Computed values

TiSiO$_4$ (titanium orthosilicate) [I4$_1$md]
functional: MACE-MPA-0 (machine-learned potential)
elastic constant C44: 156.0 GPa
Poisson's ratio (Hill average): 0.258
longitudinal speed of sound in a polycrystal: 10.19 km/s
transverse speed of sound in a polycrystal: 5.818 km/s
elastic Debye temperature: 915.0 K

Na$_3$Au [Fm$\bar{3}$m]
functional: GGA-PBEsol
elastic constant C44: 16.95 GPa
Poisson's ratio (Hill average): 0.347

TiSiC$_2$ [R3m]
functional: PET-OMat-S (machine-learned potential)
elastic constant C44: 32.48 GPa
Poisson's ratio (Hill average): 0.324
longitudinal speed of sound in a polycrystal: 8.706 km/s
transverse speed of sound in a polycrystal: 4.438 km/s
elastic Debye temperature: 647.8 K

Mg$_2$SnSiO$_6$ [R3]
functional: MACE-MPA-0 (machine-learned potential)
elastic constant C44: 65.50 GPa
Poisson's ratio (Hill average): 0.269
longitudinal speed of sound in a polycrystal: 7.567 km/s
transverse speed of sound in a polycrystal: 4.257 km/s
elastic Debye temperature: 647.0 K

NiIn$_2$TiO$_6$ [P$\bar{6}$m2]
functional: PET-OMat-S (machine-learned potential)
elastic constant C44: 62.56 GPa

Ni$_4$GeSi$_3$ [R3]
functional: MACE-MPA-0 (machine-learned potential)
elastic constant C44: 47.75 GPa

Mn$_6$AlBSb [P$\bar{6}$]
functional: PET-OMat-S (machine-learned potential)
elastic constant C44: 74.73 GPa

LiIrGa2 [Fm-3m]
functional: DFT-LDA
elastic constant C44: 90.88 GPa
Poisson's ratio (Hill average): 0.368

Ba$_2$HfZrN$_4$ [P4mm]
functional: MACE-MPA-0 (machine-learned potential)
elastic constant C44: 36.51 GPa

InGaAlSb$_3$ [P3m1]
functional: MACE-MPA-0 (machine-learned potential)
elastic constant C44: 18.92 GPa
Poisson's ratio (Hill average): 0.294
Vickers hardness (empirical estimate): 3.335 GPa
longitudinal speed of sound in a polycrystal: 3.882 km/s
transverse speed of sound in a polycrystal: 2.098 km/s
elastic Debye temperature: 220.0 K

SrNi$_5$ [P6/mmm]
functional: PET-OMat-S (machine-learned potential)
elastic constant C44: 64.71 GPa
Poisson's ratio (Hill average): 0.291
longitudinal speed of sound in a polycrystal: 5.061 km/s
transverse speed of sound in a polycrystal: 2.748 km/s
elastic Debye temperature: 375.4 K

GaAl$_2$P$_2$Sb [P3m1]
functional: PET-OMat-S (machine-learned potential)
elastic constant C44: 29.19 GPa
Poisson's ratio (Hill average): 0.271
Vickers hardness (empirical estimate): 5.111 GPa
longitudinal speed of sound in a polycrystal: 5.486 km/s
transverse speed of sound in a polycrystal: 3.074 km/s
elastic Debye temperature: 354.4 K

HgZn3S4 [P3m1]
functional: PET-OMat-S+D3(BJ) (machine-learned potential)
elastic constant C44: 25.19 GPa
Poisson's ratio (Hill average): 0.327
longitudinal speed of sound in a polycrystal: 4.516 km/s
transverse speed of sound in a polycrystal: 2.290 km/s
elastic Debye temperature: 277.2 K

Sb (antimony) [P6/mmm]
functional: PET-OMAD-S (machine-learned potential)
elastic constant C44: 7.39 GPa
Poisson's ratio (Hill average): 0.395
longitudinal speed of sound in a polycrystal: 3.418 km/s
transverse speed of sound in a polycrystal: 1.424 km/s
elastic Debye temperature: 157.9 K
experiment: Sb (R-3m): Poisson's ratio 0.251, longitudinal speed of sound 3420 m/s; Sb (rhombohedral, R-3m): Debye temperature 211 K; Sb (α-As type, R-3m): transverse speed of sound 1800 m/s

In3GaAs2Sb2 [P-4m2]
functional: PET-OMAD-S (machine-learned potential)
elastic constant C44: 31.57 GPa

Li$_2$PCl$_5$ [I4/m]
functional: SevenNet-l3i5 (machine-learned potential)
elastic constant C44: 6.88 GPa
Poisson's ratio (Hill average): 0.300
longitudinal speed of sound in a polycrystal: 4.509 km/s
transverse speed of sound in a polycrystal: 2.411 km/s
elastic Debye temperature: 286.9 K

B2 ruthenium aluminide
functional: GGA-PBEsol
elastic constant C44: 135.3 GPa
Poisson's ratio (Hill average): 0.276
longitudinal speed of sound in a polycrystal: 6.801 km/s
transverse speed of sound in a polycrystal: 3.780 km/s
elastic Debye temperature: 530.0 K
experiment: Poisson's ratio 0.28 (polycrystal, experimental column of Table 8)

Ta$_2$NbP$_3$ [P$\bar{6}$2m]
functional: PET-OMat-S (machine-learned potential)
elastic constant C44: 68.81 GPa
Poisson's ratio (Hill average): 0.389
longitudinal speed of sound in a polycrystal: 4.957 km/s
transverse speed of sound in a polycrystal: 2.115 km/s
elastic Debye temperature: 271.6 K

CoAl$_3$ [R$\bar{3}$m]
functional: PET-OMat-S (machine-learned potential)
elastic constant C44: 50.59 GPa
Poisson's ratio (Hill average): 0.287
longitudinal speed of sound in a polycrystal: 6.516 km/s
transverse speed of sound in a polycrystal: 3.562 km/s
elastic Debye temperature: 486.5 K

LiAg$_2$Al [Fm$\bar{3}$m]
functional: GGA-PBEsol
elastic constant C44: 63.53 GPa
Poisson's ratio (Hill average): 0.310
longitudinal speed of sound in a polycrystal: 4.466 km/s
transverse speed of sound in a polycrystal: 2.344 km/s
elastic Debye temperature: 315.3 K

NaEuZn$_2$ [P4/mmm]
functional: SevenNet-l3i5 (machine-learned potential)
remark: not the ground state
elastic constant C44: 13.96 GPa
Poisson's ratio (Hill average): 0.277
longitudinal speed of sound in a polycrystal: 2.568 km/s
transverse speed of sound in a polycrystal: 1.426 km/s
elastic Debye temperature: 161.2 K

InScO3 [R3c]
functional: MACE-MPA-0 (machine-learned potential)
elastic constant C44: 70.87 GPa

CuCo7 [P4/mmm]
functional: MACE-MPA-0 (machine-learned potential)
elastic constant C44: 134.1 GPa
Poisson's ratio (Hill average): 0.289
longitudinal speed of sound in a polycrystal: 5.935 km/s
transverse speed of sound in a polycrystal: 3.232 km/s
elastic Debye temperature: 482.0 K

CoNi$_2$Cu$_2$ [R3m]
functional: EAM (force field)
elastic constant C44: 57.92 GPa

Pb$_4$SnSe$_5$ [I4/mmm]
functional: GGA-PBEsol
elastic constant C44: 17.17 GPa
Poisson's ratio (Hill average): 0.259
longitudinal speed of sound in a polycrystal: 3.421 km/s
transverse speed of sound in a polycrystal: 1.950 km/s
elastic Debye temperature: 210.5 K

ScInN$_2$ [P3m1]
functional: PET-MAD-S 1.6 (machine-learned potential)
elastic constant C44: 54.28 GPa
Poisson's ratio (Hill average): 0.341
longitudinal speed of sound in a polycrystal: 6.108 km/s
transverse speed of sound in a polycrystal: 3.002 km/s
elastic Debye temperature: 407.2 K

CsAsO$_2$ (cesium metaarsenite) [P6$_3$/mmc]
functional: MACE-MPA-0 (machine-learned potential)
elastic constant C44: 30.36 GPa
Poisson's ratio (Hill average): 0.275
longitudinal speed of sound in a polycrystal: 4.529 km/s
transverse speed of sound in a polycrystal: 2.522 km/s
elastic Debye temperature: 323.3 K

NaSbS2 [R-3m]
functional: MACE-MPA-0 (machine-learned potential)
elastic constant C44: 25.32 GPa
Poisson's ratio (Hill average): 0.258
longitudinal speed of sound in a polycrystal: 4.416 km/s
transverse speed of sound in a polycrystal: 2.523 km/s
elastic Debye temperature: 291.4 K

C$_5$SiN$_8$ [R$\bar{3}$m]
functional: PET-OMat-S (machine-learned potential)
elastic constant C44: 97.98 GPa
Poisson's ratio (Hill average): 0.245
Vickers hardness (empirical estimate): 23.20 GPa
longitudinal speed of sound in a polycrystal: 11.53 km/s
transverse speed of sound in a polycrystal: 6.702 km/s
elastic Debye temperature: 1161 K

TaN [P63/mmc]
functional: PET-OMat-S (machine-learned potential)
elastic constant C44: 210.4 GPa

GeSb$_7$ [R3m]
functional: MACE-MPA-0 (machine-learned potential)
elastic constant C44: 5.05 GPa
Poisson's ratio (Hill average): 0.367
longitudinal speed of sound in a polycrystal: 2.834 km/s
transverse speed of sound in a polycrystal: 1.298 km/s
elastic Debye temperature: 138.2 K

Tl4VSnF12 [P-3m1]
functional: MACE-MPA-0 (machine-learned potential)
elastic constant C44: 8.20 GPa
Poisson's ratio (Hill average): 0.354
longitudinal speed of sound in a polycrystal: 2.376 km/s
transverse speed of sound in a polycrystal: 1.128 km/s
elastic Debye temperature: 144.3 K